PET-OMAD-S (machine-learned potential) predicts that BeHf3 in P6_3/mmc has a volume of 18.4 Å³ per atom. PET-OMAD-S (machine-learned potential) gives K4HCl3 in Pm-3m a bulk modulus of 17 GPa. GGA-PBEsol predicts that rock-salt HfC in Fm-3m (+3% uniaxial strain along [001], other dimensions held) has a density of states within about 0.2 eV of the Fermi level of 0.147 states/eV per atom, a Drude plasma energy (mean over directions) of 3.563 eV, a Drude plasma energy (in the basal plane) of 3.536 eV, a Drude plasma energy (along c) of 3.615 eV, a resistivity times mean free path, ρλ (mean over directions) of 27.20 10⁻¹⁶ Ω m² and a resistivity times mean free path, ρλ (in the basal plane) of 28.29 10⁻¹⁶ Ω m². PET-OMAD-S (machine-learned potential) predicts that KRb3F4 in Pm-3m has a volume of 21.4 Å³ per atom. r²SCAN gives sphalerite (zinc monosulfide) (sheared by +4.5% between the [001] and [110] axes) a calculated band gap of 2.59 eV. In the lab, unstrained ZnS (zincblende, F-43m) shows a band gap of 3.7 eV (300 K). PET-OMat-S (machine-learned potential) gives titanium orthosilicate (TiSiO4) in I-4m2 (+2.4% uniaxial deformation along [110]) an energy relative to the unstrained cell of 3.944 meV/atom and a uniaxial stress, positive in tension of 5.162 GPa. GGA-PBEsol predicts that Sr2NH in R-3m has a calculated band gap of 1.75 eV. GGA-PBEsol gives CaF2 in Fm-3m (at 16 GPa) a shear modulus (Hill average) of 53.31 GPa, a Young's modulus (Hill average) of 143.5 GPa, an elastic constant C11 of 246.7 GPa, an elastic constant C12 of 108.7 GPa and an elastic constant C44 of 44.84 GPa. As measured, CaF2 (Fm-3m) at ambient pressure has a shear modulus of 42.7 GPa, a C11 of 164 GPa and a C44 of 34.09 GPa (single crystal, 273.1 K). As measured, CaF2 (cubic, Fm-3m) at ambient pressure has a Young's modulus of 108 GPa (293 K, polycrystal average from single-crystal data). As measured, CaF2 (fluorite, Fm-3m) at ambient pressure has a C12 of 44.8 GPa (single crystal, 298 K). HSE06@PBE gives GaInN2 in R-3m (+3% uniaxial deformation along [0001]) a calculated smallest direct gap of 1.578 eV. In the lab, In0.5Ga0.5N (alloy, wurtzite, P63mc) shows a band gap of 1.75 eV (film, 295 K, optical absorption). LDA predicts that face-centered cubic elemental lithium has a volume of 19.1 Å³ per atom. In experiments on it, the volume is 21.35 Å³/atom (diffraction). GGA-PBEsol gives w-boron nitride in P6_3mc (at 4 GPa) a volume of 5.8 Å³ per atom. As measured, BN (F-43m) at ambient pressure has a volume of 5.91 Å³/atom (diffraction). GGA-PBE gives Hg2SeS in P-4m2 a volume of 28.8 Å³ per atom.